First-principles data

MgZn₂O₃ (P3m1); DFT (PBE); G_H 42.85 GPa; E_VRH 115.2 GPa; second-order elastic constant C11 201.4 GPa; second-order elastic constant C12 94.49 GPa; second-order elastic constant C13 76.82 GPa
Si6Ge5Sn (P3m1), +1% uniaxial strain along [0001]; PET-OMat-S (machine-learned potential); volume per atom 23.0 Å³/atom
MnNiCo₂ (P4mm); optB88-vdW; total magnetic moment per atom 0.91 Bohr magnetons per atom
α-WP₂; rVV10 (remark: doubtful: it includes the strain energy of another functional's geometry); heat of formation -0.25 eV per atom
epsilon-Ag2V4O11 (C2/m), +3% uniaxial strain along [001]; DFT (PBE); volume per atom 12.7 Å³/atom; vs measured: unstrained Ag2V4O11 (C2/m): volume 12.13 Å³/atom (diffraction)
Ce₂Ru₃Pt₃B₄ (P6/mmm), +1.5% uniaxial strain along [0001]; DFT (PBEsol) (remark: doubtful); total magnetic moment per atom 0.03 Bohr magnetons per atom
wurtzite GaAs (P6₃mc), -0.8% uniaxial strain along [1-100]; HSE06@PBE; calculated band gap 1.10 eV; vs measured: unstrained GaAs (phase not stated): band gap 1.42 eV (crystalline material)
BaTiTe₃ (P6₃/mmc), +2% biaxial strain in the (0001) plane; DFT (PBE); calculated band gap 0.00 eV
Cd₅ZnS₃Se₃ (P3m1); PBE+D4; effective mass of electrons 0.09 m0
Sr2Ni3O5 (Immm); DFT (r2SCAN); total magnetic moment per atom 0.00 Bohr magnetons per atom
hcp Cd; DFT (PBEsol); a 2.965 Å; lattice parameter c 5.491 Å; crystal density 8.928 g/cm³; nearest-neighbor distance averaged over all atoms 2.965 Å; vs measured: a = 2.979, c = 5.618 Å (HCP), density 8.6 g/cm³ (hcp, 298 K)
NaFe₂O₃ (P3̄m1); DFT (PBE) (remark: not the ground state); volume per atom 10.7 Å³/atom; vs measured: volume 10.42 Å³/atom (diffraction)
hcp Pd (P63/mmc), -1% biaxial strain in the (10-10) plane; EAM (force field) (remark: without LO-TO splitting); ω_max(Γ) 213 cm-1
MnCoS₂ (R3̄m), -2% uniaxial strain along [0001]; DFT (LDA); N(E) within ~0.2 eV of E_F 0.781 states/eV per atom; Fermi-surface average of v_F 3.047 10⁵ m/s; spin polarization around the Fermi energy -42.11 %; maximum spin magnetic moment on a single atom 3.609 Bohr magnetons
ZrTiP₂Cl₂, nanosheet; DFT (LDA); calculated E_g^dir 1.657 eV
SnGeSi₂O₈ (Immm), +1% uniaxial strain along [100]; DFT (r2SCAN); directionally averaged hole effective mass (harmonic mean) 1.333 m0; strain energy E_s 1.238 meV atom⁻¹; longitudinal stress in uniaxial tension (+) or compression (−) 4.537 GPa
HgBa₂CoO₄ (P4/mmm); DFT (PBEsol); volume per atom 17.4 Å³/atom
zinc blende GeC (F4̄3m), -0.75% biaxial strain in the (110) plane; DFT (PBEsol); lowest zone-center optical phonon frequency (negative if imaginary) 664.8 cm-1; average electronic part of the relative permittivity 7.875; polarization-averaged long-wavelength refractive index 2.806
Nb₂S₅ (I4/mmm); SevenNet-l3i5 (machine-learned potential); compression modulus 53 GPa
GeSb₂S₄ (I4̄m2); rSCAN; heat of formation -0.15 eV per atom
Ti₂VSnSe₈ (P3̄m1), -3.6% biaxial strain in the (0001) plane; DFT (r2SCAN); N(E) within ~0.4 eV of E_F 0.329 states/eV per atom; spin polarization around the Fermi energy 34.80 %; maximum spin magnetic moment on a single atom 1.291 Bohr magnetons
LuGaAlN3 (Imm2); DFT (PBE); volume per atom 10.7 Å³/atom
Zr3Si3N8 (R3), -1.5% biaxial strain in the (0001) plane; MACE-MPA-0 (machine-learned potential); volume per atom 11.7 Å³/atom
SrFe₂B₂O₇ (R32); PBE+U; a 5.074 Å; lattice parameter c 25.27 Å